When the scandium silver vanadium selenide Sc3Ag3VSe8 [R-3m] is calculated with r²SCAN, the DOS within ~0.4 eV of EF is 0.392 states/eV per atom, the spin polarization around the Fermi energy is 38.09 % and the largest atomic spin magnetic moment is 1.680 μB.
We ran vdW-DF-cx on the indium tin antimonide InSnSb [F-43m] (remark: without LO-TO splitting) and found that its top zone-centre optical mode is 103 cm-1.
We ran r²SCAN on the uranium silicide USi3 [Pm-3m] and found that its lowest optical phonon frequency at Γ (imaginary shown as negative) is 175.9 cm-1.
We ran rev-vdW-DF2 on S5TeZr3 [P31m] and found that its heat of formation is -1.56 eV/atom.
We ran r²SCAN on the Nb-Pd compound NbPd2 [Immm] (external pressure of 9 GPa) and found that its largest Nb–ligand distance in the first coordination shell is 2.786 Å and its relative change in volume ΔV/V0 is -3.831 %.
We ran HSE06 on O2Si [P6322] (uniaxial strain ε = -2% along [1-100]) and found that its theoretical direct band gap is 7.409 eV, its total energy per atom referenced to zero strain is 1.914 meV atom⁻¹ and its σ_uniaxial (tensile > 0) is -1.521 GPa. When unstrained O2Si (P42/mnm) is measured, the optical gap is 8.75 eV (single crystal, 290 K, optical absorption threshold).
We ran LDA on Mn2CoGe [P4/mmm] (+3% biaxial strain in the (001) plane, other dimensions held) and found that its magnetization M is 1.56 μB per atom. Experiment gives unstrained Mn2CoGe (F-43m) a saturation moment per atom of 0.7475 μB (polycrystal, 5 K, SQUID).
When Cu2HgS2Te2Zr [C2] (uniaxial strain ε = -1.5% along [001]) is calculated with revPBE0, the theoretical direct band gap is 1.845 eV.
We ran PET-OMat-S (machine-learned potential) on Li2CdSTe [P3m1] and found that its isotropic shear modulus μ (Hill approximation) is 10.77 GPa, its E_VRH is 28.85 GPa, its c11 is 51.23 GPa, its c12 is 28.75 GPa, its c13 is 15.76 GPa and its c33 is 48.17 GPa.
We ran PBEsol on the ruthenium palladium nickel boride RuPdNi2B2 [Fmm2] (biaxial ε∥ = -2.4%, (010) plane) (remark: doubtful: the average over energy may be far from the value at the Fermi level itself, and can even change the other way) and found that its DOS within ~0.2 eV of EF is 0.424 states/eV per atom.
When thortveitite-type As2Mn2O7 (antiferromagnetic order between adjacent (100) planes) is calculated with PBEsol, the largest atomic spin magnetic moment is 4.320 μB and the energy relative to the FM-initialized state is -28.85 meV per Mn atom.
When the V-Nb-Mo-Al compound VNb3Mo3Al [R3] is calculated with r²SCAN, the DOS within ~0.2 eV of EF is 0.668 states/eV per atom.
When the Au-Zn compound Au5Zn3 [P4/mmm] is calculated with MACE-MPA-0 (machine-learned potential), the heat of formation is -0.18 eV/atom.
We ran r²SCAN on the calcium lead selenide Ca3PbSe4 [Imma] and found that its mean atomic volume is 27.2 Å^3/atom.
When the Sc-V-Rh compound Sc2V3Rh [R-3m] is calculated with r²SCAN, the compression modulus is 141 GPa.
We ran PBEsol+U on the barium yttrium manganese oxide BaYMn2O6 [P4/mmm] and found that its theoretical energy band gap is 0.00 eV.